First-principles data

At the rev-vdW-DF2 level, Hf3TiS8 (space group R-3m) shows a mean electron mass of 0.55 m_e. According to PBEsol+SOC, rhombohedral NiLa2MnO6 has a net moment of 0.50 μB/atom. Experimentally, NiLa2MnO6 (cation-ordered double perovskite, P21/c) has a saturation moment per atom of 0.45 μB (powder, 5 K, magnetometry). According to MS-PBEl, rhombohedral Mn2Ni3 (space group R-3m) (remark: doubtful: it includes the strain energy of another functional's geometry) has an energy of formation of 0.14 eV/atom. At the HSE06 level, tetragonal Sr2NiO3Cl (space group P4/nmm) shows a net moment of 0.14 μB/atom. At the rMS-RPBEl level, trigonal HfCo2P2 (space group P-3m1) shows a volume of 13.7 Å³/atom. According to MS1, MnCo (space group Pm-3m) (+4.5% uniaxial strain along [001]) has a computed band gap of 0.00 eV. According to PET-MAD-S 1.6+D3(BJ) (machine-learned potential), monoclinic C10H10I4N2Pt (space group C2/m) has a volume of 14.1 Å³/atom. According to GW (G₀W₀@HSE06), TiSiO4 (space group Cmmm) (on the lattice of GeSiO4) has a computed band gap of 3.43 eV. At the r2SCAN level, cubic PbZrS3 (space group Pm-3m) (remark: doubtful) shows a mean electron mass of 0.29 m_e. According to HSE06, trigonal Mo2IrO6 (space group P-3m1) (remark: not the ground state) has a computed band gap of 0.00 eV. According to r2SCAN, tetragonal VIrCoGe (space group P4mm) has an energy of formation of -0.09 eV/atom. At the r²SCAN+D3(BJ) level, rhombohedral AsP3 (space group R3m) (biaxially strained by -0.75% in the (0001) plane) (remark: doubtful) shows an energy relative to the unstrained cell of -3.227 meV/atom. At the PBEsol level, tetragonal Pt2Cu3 (space group I4/mmm) shows a density of states within about 0.2 eV of the Fermi level of 0.551 states/eV per atom, a shear modulus (Hill average) of 66.83 GPa, a Young's modulus (Hill average) of 181.4 GPa, an elastic constant C11 of 318.7 GPa, an elastic constant C12 of 148.1 GPa and an elastic constant C13 of 197.4 GPa. According to r2SCAN, NbRuIrCu (space group Pmmm) (+1.2% biaxial strain in the (001) plane) has a longest distance from Nb to its first shell of neighbours of 2.801 Å and a strain normal to the (001) plane of -1.261 %. According to PBEsol, monoclinic Sr2YTaO6 (space group P21/c) (pressure: 12 GPa) (remark: doubtful) has a hole mass (harmonic mean over directions) of 3.545 m_e. At the TPSS level, BaRhO3 (space group P63/mmc) (remark: doubtful) shows an extinction coefficient at 193 nm of 1.095.